Calculated properties

Crystal; Symmetry; System; Functional; Remark; Result; experiment
HfSnO4; Cmmm; -2.25% biaxial strain in the (001) plane; GGA-PBEsol; -; cell volume per atom 11.9 Å3/atom; -
RuNiAl4; R-3m; on the lattice of RuNiSi4; GGA-PBE; -; mean density of states in a window of roughly ±0.2 eV centred on EF 0.511 states/eV per atom; -
NbW3S7Se; P3m1; -; DFT-LDA; -; mean density of states in a window of roughly ±0.4 eV centred on EF 0.209 states/eV per atom; -
Hg₂SSe; Pmn2₁, #31; -; PBE+D3(BJ); doubtful: it includes the strain energy of another functional's geometry; ΔE relative to the Pmc21 configuration 0.921 meV/atom; -
ScPb2NbO6; Amm2; +1% biaxial strain in the (001) plane; GGA-PBEsol; -; out-of-plane strain normal to (001) -0.772 %; -
lanthanum monogermanide; Pnma, #62; -; GGA-PBE; doubtful: it includes the strain energy of another functional's geometry; E_form -0.84 eV/atom; -
KPb₂; Fd3̄m, #227; -; r²SCAN; -; "calculated density 7.039 g/cc; ⟨dNN⟩ 3.550 Å; lattice constant a 9.495 Å; mean Pb-site bond distance (CN = 6) 3.357 Å"; -
Sc₃GaO₆; R3, #146; -; RPBE; -; calculated electronic band gap 4.25 eV; -
LiAuS₂; C2/c, #15; -; PBE+D4; doubtful: it relaxed to a cell whose proportions differ from the given one's by over 8%; cell volume per atom 17.9 Å3/atom; -
Ta₃Co₃Ge₂Si; P6̄, #174; -; GGA-PBEsol; -; "calculated density 12.20 g/cc; ⟨dNN⟩ 2.425 Å; lattice constant a 6.196 Å; c 3.657 Å; mean Ta-site bond distance (CN = 15) 2.867 Å"; -
potassium tetrafluorogallate; I4̄m2, #119; -; GGA-PBEsol; -; cell volume per atom 15.9 Å3/atom; KGaF4 (Pnma): volume = 14.56 Å³/atom (diffraction)
NbReSe3Te; P3m1; -; DFT-LDA; -; calculated electronic band gap 0.00 eV; -